In4S2SeTe in P3m1, Se-site As, -1.5% biaxial strain in the (0001) plane (indexed on the ordered cell), 1 in 4 by PBE+D3(BJ) -> lattice constant a 3.976 Å, lattice constant c 16.49 Å, mean distance from the doped site to its 3 nearest neighbours 2.586 Å, change in volume per atom -1.441 %
BaO4SrTi in I4mm by DFT-r2SCAN (remark: doubtful) -> electron effective mass 0.67 m_e
Al2BeO4 in P21/m by DFT-PBE -> volume 11 Å³/atom [expt.: Al2BeO4 (Pnma): volume 8.14 Å³/atom (diffraction)]
AsGaInN in R3m by PET-MAD-S 1.6 (machine-learned potential) -> elastic constant C44 34.63 GPa
AuInTe2 in R3m, (11-20) face, 9.1 Å thick film by PBE+D3 -> ionization potential 5.0 eV
MoS2Se2W in P3m1, S-site Br (site 2 of 4), on 1 of 12 sublattice sites by optB86b-vdW (remark: doubtful) -> calculated widest gap near the Fermi level 0.480 eV [expt.: MoS2Se2W (alloy, P63/mmc): optical gap 1.74 eV (nanostructure, UV-Vis absorbance)]
Ti2ZnSi in Pmmm, (110) surface, 4.5 Å film by DFT-PBE -> surface energy 1.6 J/m2
Pb4S2SeTe in Fmm2 by DFT-r2SCAN -> electron effective mass 0.17 m_e